DFT results

Ti₃V₃C₄Si₂ [P3m1] by r2SCAN meta-GGA => resistivity ρ at 300 K 20 μΩ-cm
Ge₂SiC [Pmm2], +3% biaxial strain parallel to (001), zero out-of-plane strain by r2SCAN meta-GGA => DOS near E_F (about ±0.2 eV) 0.207 states/eV per atom, ⟨v_F⟩ 8.969 10⁵ m/s, isotropically averaged Drude plasma energy 5.423 eV, ⟨ρλ⟩ (orientational average) 16.73 10⁻¹⁶ Ω m²
MgHf₃N₄ [Pm3̄m] by HSE06 hybrid DFT => DOS near E_F (about ±0.2 eV) 0.128 states/eV per atom
SrPbCdO2ICl [Cm], on the lattice of CaPbCdO2ICl by HSE06 hybrid DFT => calculated electronic band gap 3.9 eV
TaIr₂Cu [I4/mmm] by DFT-LDA => DOS near E_F (about ±0.2 eV) 0.538 states/eV per atom, ⟨v_F⟩ 5.355 10⁵ m/s
La3RuZn2 [P4/mmm] by DFT (PBEsol) (remark: without LO-TO splitting) => highest phonon wavenumber at q = 0 (without LO–TO splitting) 133 cm-1
LiBiO₂ [C2/c] by DFT (PBEsol) => volume per atom 15 A^3/atom [experiment: LiBiO2 (Ibam): volume 14.51 Å³/atom (diffraction)]
MoIr₃ [P6₃/mmc], biaxial ε_∥ = +1.5%, (0001) plane by DFT (PBEsol) => DOS near E_F (about ±0.2 eV) 0.605 states/eV per atom, strain-induced change in total energy 13.73 meV/atom, average in-plane stress (tensile positive) 10.12 GPa
Li₄BaP₂ [R3̄m] by SevenNet-0+D3(BJ) (machine-learned potential) => elastic modulus C44 10.20 GPa, Voigt-Reuss-Hill Poisson ratio ν_VRH 0.273, longitudinal sound velocity v_l (polycrystalline) 4.631 km/s, aggregate shear-wave velocity V_S 2.588 km/s, θ_D from the mean sound velocity 324.9 K
BaAl₂S₄ [Cccm] by r2SCAN meta-GGA => volume per atom 26 A^3/atom
Ga₃AlN₃P [P3m1] by RPA@r2SCAN => formation energy per atom -0.5 eV/atom
Ti₃ZrC₄ [P6̄m2] by rSCAN => DOS near E_F (about ±0.2 eV) 0.140 states/eV per atom
monoclinic Ag₂CO₃ by r2SCAN meta-GGA (remark: without LO-TO splitting) => highest phonon wavenumber at q = 0 (without LO–TO splitting) 1516 cm-1
γ-TiAl [P4/mmm] by mBEEF => DOS near E_F (about ±0.2 eV) 0.748 states/eV per atom, ⟨v_F⟩ 4.222 10⁵ m/s
Ba₄Hf₃O₁₀ [I4/mmm], +2.25% [100]/[001] shear strain by DD-r2SCANH+SOC => calculated electronic band gap 6.2 eV
FrCdCl₃ [Pm3̄m] by r2SCAN+SOC (remark: doubtful) => m_h* (harmonic average over directions) 0.652 mₑ
SrMgCu [P4/nmm] by HSE06 hybrid DFT => formation energy per atom -0.1 eV/atom
cubic perovskite BaMoO3 [Pm-3m] by TPSS => DOS near E_F (about ±0.2 eV) 0.386 states/eV per atom
RbScPH [P6₃mc] by r2SCAN+D3(BJ) => orientationally averaged electronic relative permittivity ε_r,∞ 4.639, directionally averaged long-wavelength refractive index 2.154, birefringence (n_e − n_o) -0.381
GeSi₃ [P4̄m2], under an applied pressure of 1 GPa by DFT (PBEsol) => lowest optical-branch frequency at the BZ center (negative for an imaginary mode) 112.6 cm-1, mean phonon thermal conductivity κ_ph at a temperature of 300 K 72.64 W/(m·K), in-plane (⊥ c) lattice thermal conductivity at room temperature 76.22 W/(m·K), Tr(κ_L)/3 at room temperature with zero isotopic mass variance 80.08 W/(m·K) [experiment: Si0.75Ge0.25 (alloy, amorphous): thermal conductivity 0.76 W/(m K) (film, differential 3-omega)]
Ni2SiO4 [Fd-3m], -1.5% biaxial strain in the (111) plane by TPSS => net magnetic moment μ 0.6 Bohr magnetons per atom
GaAlBP₃ [C222₁] by PET-MAD-S 1.6 (machine-learned potential) => polycrystalline shear modulus in the Voigt-Reuss-Hill approximation 71.59 GPa, Hill Young's modulus E_H 173.6 GPa, Voigt-Reuss-Hill Poisson ratio ν_VRH 0.212, Vickers hardness (empirical model) 10.81 GPa, longitudinal sound velocity v_l (polycrystalline) 7.762 km/s, aggregate shear-wave velocity V_S 4.690 km/s
Ca4AsSeSCl [I-4m2], +0.5% uniaxial strain along [100] by r2SCAN meta-GGA => calculated electronic band gap 1.8 eV
ZrIr₂In [Pmmm] by r2SCAN meta-GGA => cell parameter a 3.114 Å, lattice constant b 3.633 Å, c-axis length 6.099 Å, crystallographic density D_x 14.21 g cm⁻³, nearest-neighbor distance averaged over all atoms 2.834 Å